Calculated properties

Task: estimate the transition-state theory on optB88-vdW//r²SCAN+rVV10 result for the reaction Mo(CO)5* + H2 → Mo(CO)4(H2)* + CO on Cu2O(100) with 5.6 bridging OH per nm² (a model of copper's native oxide), carrying the product of Mo(CO)6 → Mo(CO)5* + CO (1.43 nm² cell, gas at 10 Pa) (remark: not checked against measurements; a lower path may exist; the ligand could probably leave far faster unaided).
Answer: log10(r_net / s⁻¹) per site at 150 °C, competing reactions neglected -8.4, log10(r_net / s⁻¹) per site at 250 °C, competing reactions neglected -5.8, log10(r_net / s⁻¹) per site at 350 °C, competing reactions neglected -4.1 and log10(r_net / s⁻¹) per site at 450 °C, competing reactions neglected -2.9

Q: What does scalar-relativistic r²SCAN give for a pair of neutral S and Kr atoms in vacuum (lowest state found, V(r)/(Z_1Z_2e²/4πε_0r)) (remark: not checked against measurements)?
A: The screening function of the repulsive pair potential at 1.8 Å is 0.000802, the screening function of the repulsive pair potential at 2 Å is 0.000425, the screening function of the repulsive pair potential at 2.2 Å is 0.000310, the screening function of the repulsive pair potential at 2.4 Å is 0.000273, the screening function of the repulsive pair potential at 2.6 Å is 0.000139 and the screening function of the repulsive pair potential at 2.8 Å is 6.54e-05.

When Nb2N (P-31m) is measured, the formation enthalpy is -255.6 kJ/mol, or -0.8832 eV/atom (298.15 K, combustion bomb calorimetry).
Task: estimate the optB88-vdW//rev-vdW-DF2 result for β-diniobium nitride (P-31m, trigonal) (remark: not checked against measurements).
Answer: ΔE_f -1.03 eV atom⁻¹

Q: What does detailed balance with unit sticking on optB88-vdW//rev-vdW-DF2 give for Mo(110) with adsorbed CH₃CN (remark: the same calculation in rev-vdW-DF2 missed its lab check on binding energies)?
A: The log10(k_des/s⁻¹) at 200 °C is -15.4, the log10(k_des/s⁻¹) at 300 °C is -9.7 and the log10(k_des/s⁻¹) at 400 °C is -5.7.

Task: estimate the rev-vdW-DF2 result for *CH₃CH₂OH + *Br → *CH₃CH₂O + *HBr on W(110).
Answer: breaking O-H bond distance at the TS 3.48 Å, d_TS(H-Br), forming bond 1.47 Å, imaginary frequency of the transition state (magnitude, rigid slab) 121 1/cm, Bader charge on the adsorbate in the transition state (net) -0.65 e and ZPE(TS) − ZPE(reactant state) -0.15 eV

Q: What does DFT-LDA give for wurtzite AlN doped with O (6.25% of anion sites), charge-compensated by cation vacancies (2.08% of cation sites) (film orientation: (0001), biaxial strain: 0%, cell: Al₄₇N₄₅O₃) (remark: the same calculation in r2SCAN+rVV10 missed its lab check)?
A: The ε_∞ perpendicular to c is 4.34 and the electronic dielectric constant along [0001] is 4.54.

Q: What does transition-state theory on rev-vdW-DF2//r²SCAN+rVV10 give for the reaction O-H* + Mo(C6H6)2 → O-Mo(C6H6)(C6H6·H)* at a full inhibitor layer of bis(dimethylamino)dimethylsilane (bound by SiMe2(NMe2)2 + H* → SiC4H12N* + C2H7N; 2.1 per nm²), less one molecule per cell, on amorphous SiO2 with 4.1 OH per nm² (1.45 nm² cell, gas at 10 Pa) (remark: not checked against measurements; a spectator ligand has slipped on or left its metal; a structure isn't fully relaxed; one patch of a glass that a learned potential made; the reference layer relaxed to a lower form; the slab has a lower form; with estimated vibrations)?
A: The log10(forward TOF / s⁻¹) at 250 °C, without the back reaction is -13.0.

Task: estimate the r²SCAN-D4//ωB97X-D3(BJ) result for the gas-phase dissociative electron attachment e⁻ + MgCl(OtBu) → Mg(OtBu) + Cl⁻ (remark: not checked against measurements).
Answer: thermochemical threshold at 0 K 1.15 eV